Computed values

Task: estimate the mBEEF result for Ti3Pt2PdZn2Al (Amm2).
Answer: density of states within about 0.2 eV of the Fermi energy 0.589 states/eV per atom

Task: estimate the B1WC result for MnZnTe2 (P-4m2).
Answer: magnetic moment per atom 0.00 μB/atom

Task: estimate the vdW-DF2 result for Hg3As2I2 (C2/m).
Answer: atomic volume 37.7 Å³/atom

Task: estimate the r²SCAN result for Ta2WCO2 (Amm2) (on the lattice of Ta2WCN2).
Answer: density of states within about 0.2 eV of the Fermi energy 0.520 states/eV per atom, Drude plasma energy ħω_p averaged over directions 3.863 eV and orientation-averaged ρλ product 12.97 10⁻¹⁶ Ω m²

Task: estimate the CAM-B3LYP result for LuGe2NbO8 (I-4).
Answer: atomic volume 10.4 Å³/atom

Task: estimate the DFT-LDA result for Ga2SSe2 (I41md).
Answer: hole effective mass mh* harmonically averaged over directions 0.355 m_e

Q: What does B1WC give for In2SbGaAlAs5 (Cm) (+4.5% uniaxial strain along [001])?
A: The calculated band gap is 0.73 eV.

Q: What does r²SCAN give for Cd2BeZnS2Se2 (Pm)?
A: The hole effective mass mh* harmonically averaged over directions is 0.426 m_e, the max. Γ phonon freq. (computed cell) is 533.2 cm-1 and the alloy formation enthalpy from the Pmn21 parent compounds CdZnSSe and CdBeSSe is 5.986 meV atom⁻¹.

Q: What does SevenNet-0 (machine-learned potential) give for RhCu2Ga (P4/mmm) (+1% uniaxial strain along [110])?
A: The atomic volume is 13.0 Å³/atom.

Q: What does r²SCAN give for germanium oxide (GeO2) (Ima2) (+2% uniaxial strain along [100])?
A: The static dielectric constant κ is 4.2.
Measurements on unstrained GeO2 (P42/mnm) find a static permittivity of 14.5 (single crystal, in the basal plane, infrared reflectance).

Q: What does rVV10 give for Sc3AlGeO8 (Cm)?
A: The calculated band gap is 3.38 eV.

Q: What does HSE give for magnesium sulphide (MgS) (P42/mnm)?
A: The calculated lowest direct bandgap is 4.449 eV.

Task: estimate the r²SCAN result for Si2Te5 (C2/m).
Answer: atomic volume 33.2 Å³/atom

Task: estimate the PET-OMAD-S (machine-learned potential) result for SrMg2InSn (I4mm) (+1.8% shear strain between [110] and [001]) (remark: without LO-TO splitting).
Answer: highest-frequency Γ mode without LO–TO splitting 231 cm-1

Task: estimate the r²SCAN result for vanadium(II) selenide (VSe) (Pnma) (remark: doubtful).
Answer: electron-phonon coupling constant λ 0.263 and electron mean free path at 300 K 4.857 nm

Q: What does GGA-PBEsol give for GaN (R3m) (-0.8% biaxial strain in the (0001) plane)?
A: The atomic volume is 11.2 Å³/atom.
In the lab, unstrained GaN (P63mc) shows a volume of 11.52 Å³/atom (diffraction).